{"formula": "intermetallic SrLaInSn", "sg": "F-43m", "xc": "HSE06", "remark": "without LO-TO splitting", "ω_max(Γ) [cm⁻¹]": 124}
{"formula": "ordered Mg0.25Zn0.75S", "sg": "P-4m2", "case": "at the lattice parameters of CdZn3S4", "xc": "GW (G0W0@r2SCAN)", "calculated band gap [eV]": 3.79, "measured": "Mg0.25Zn0.75S (alloy, P63mc): band gap = 3.95 eV (film, 300 K, optical transmission)"}
{"formula": "hafnium arsenide Hf3As4", "sg": "I-43d", "xc": "HSE06", "density of states within about 0.4 eV of the Fermi energy [states/eV per atom]": 0.112}
{"formula": "intermetallic ZrPtZnIn", "sg": "Imm2", "xc": "r2SCAN", "density of states within about 0.4 eV of the Fermi energy [states/eV per atom]": 0.344}